First-principles data

We ran HSEsol on CdBe4Te5 [I-4] (remark: without LO-TO splitting) and found that its highest optical phonon frequency at Γ is 491 cm-1.
We ran PBE0 on HfCu$_2$Ca$_2$S$_5$ [C2/m, no. 12] (remark: without LO-TO splitting) and found that its highest optical phonon frequency at Γ is 332 cm-1.
When Ba$_3$CdTa$_2$O$_9$ (barium cadmium tantalate) [P$\bar{3}$m1, no. 164] is calculated with DFT-r2SCAN (remark: without LO-TO splitting), the highest optical phonon frequency at Γ is 828 cm-1.
When hexagonal GaInO$_3$ [P6$_3$/mmc, no. 194] is calculated with B3LYP (remark: without LO-TO splitting), the highest optical phonon frequency at Γ is 657 cm-1.
We ran r2SCANh on In2Mo3O12 [Pbcn] (remark: without LO-TO splitting) and found that its highest optical phonon frequency at Γ is 1028 cm-1.
When ZnMgS$_2$ [P$\bar{4}$m2, no. 115] is calculated with HSEsol (remark: without LO-TO splitting), the highest optical phonon frequency at Γ is 354 cm-1.
We ran r2SCAN+U on CsV$_3$O$_{12}$Se$_2$ [P6$_3$, no. 173] (remark: without LO-TO splitting) and found that its highest optical phonon frequency at Γ is 972 cm-1.
When InGeTe3 [P-31m] is calculated with DFT-r2SCAN (remark: without LO-TO splitting), the highest optical phonon frequency at Γ is 282 cm-1.
We ran r2SCANh on Cd2SnO4 [Pbam] (remark: without LO-TO splitting) and found that its highest optical phonon frequency at Γ is 628 cm-1.
When VNb$_2$Mg$_2$O$_8$ [C2/c, no. 15] is calculated with r2SCAN+U (remark: without LO-TO splitting), the highest optical phonon frequency at Γ is 812 cm-1.
We ran DFT-r2SCAN on BeCa$_2$Si$_2$O$_7$ [P$\bar{4}$2$_1$m, no. 113] (remark: without LO-TO splitting) and found that its highest optical phonon frequency at Γ is 1015 cm-1.
We ran DFT-r2SCAN on PdMnO$_4$ [P2$_1$/c, no. 14] (remark: without LO-TO splitting) and found that its highest optical phonon frequency at Γ is 741 cm-1.
When Cs$_2$HgI$_4$ (cesium tetraiodomercurate) [P2$_1$/m, no. 11] is calculated with r2SCAN+rVV10 (remark: without LO-TO splitting), the highest optical phonon frequency at Γ is 135 cm-1.
When ZnSb$_2$O$_6$ (zinc antimonate) [P4$_2$/mnm, no. 136] is calculated with DFT-r2SCAN (remark: without LO-TO splitting), the highest optical phonon frequency at Γ is 789 cm-1.
In the lab, ZrO2 (monoclinic, P21/c) shows a highest zone-centre phonon of 753 cm⁻¹ (powder, Raman spectroscopy). We ran DFT-HSE06 on anatase-type zirconium dioxide [I4$_1$/amd, no. 141] (remark: without LO-TO splitting) and found that its highest optical phonon frequency at Γ is 623 cm-1.
When VNb$_4$O$_{12}$ [P1, no. 1] is calculated with r2SCAN+U (remark: without LO-TO splitting), the highest optical phonon frequency at Γ is 955 cm-1.
We ran DFT-r2SCAN on AlZn$_2$CuTe$_4$ [I$\bar{4}$, no. 82] (remark: without LO-TO splitting) and found that its highest optical phonon frequency at Γ is 313 cm-1.
When TaTl$_3$O$_4$ [Imm2, no. 44] is calculated with r2SCANh (remark: without LO-TO splitting), the highest optical phonon frequency at Γ is 862 cm-1.
We ran r2SCAN0 on Zn2Ge3O8 [P4332] (remark: without LO-TO splitting) and found that its highest optical phonon frequency at Γ is 812 cm-1.
As measured, SrMoO4 (I41/a) has a highest zone-centre phonon of 887 cm⁻¹ (powder, Raman). When scheelite-type strontium molybdate is calculated with DFT-HSE06 (remark: without LO-TO splitting), the highest optical phonon frequency at Γ is 933 cm-1.
We ran r2SCAN0 on TaPbF$_7$ [P2$_1$/m, no. 11] (remark: without LO-TO splitting) and found that its highest optical phonon frequency at Γ is 678 cm-1.
As measured, HfO2 (P21/c) has a highest zone-centre phonon of 774 cm⁻¹ (monoclinic, highest Raman-active mode, Raman spectroscopy). We ran DFT-HSE06 on monoclinic HfO2 [P21/c] (remark: without LO-TO splitting) and found that its highest optical phonon frequency at Γ is 774 cm-1.
Measurements on Sr2Nb2O7 (Cmc21) find a highest zone-centre phonon of 864.9 cm⁻¹ (300 K, Raman scattering). We ran DFT-HSE06 on Sr2Nb2O7 [Cmc21] (remark: without LO-TO splitting) and found that its highest optical phonon frequency at Γ is 882 cm-1.
We ran r2SCANh on α-TiY$_2$O$_5$ (remark: without LO-TO splitting) and found that its highest optical phonon frequency at Γ is 876 cm-1.